When SnGe$_{3}$ [P-6m2, no. 187] ((0001) plane strained biaxially by +1%) is calculated with PBEsol, the volume is 26.1 Å^3/atom. We ran LDA on CsCl-type KBr and found that its volume is 28.1 Å^3/atom. Experiment gives KBr (Fm-3m) a volume of 35.69 Å³/atom (diffraction). When CdZnTe$_{2}$ [Cm, no. 8] ((001) plane strained biaxially by +3%) is calculated with r2SCAN, the electron effective mass is 0.10 m0. We ran SevenNet-l3i5 (machine-learned potential) on Li$_{2}$TaNbSe$_{6}$ [P4/m, no. 83] and found that its formation energy is -0.66 eV per atom.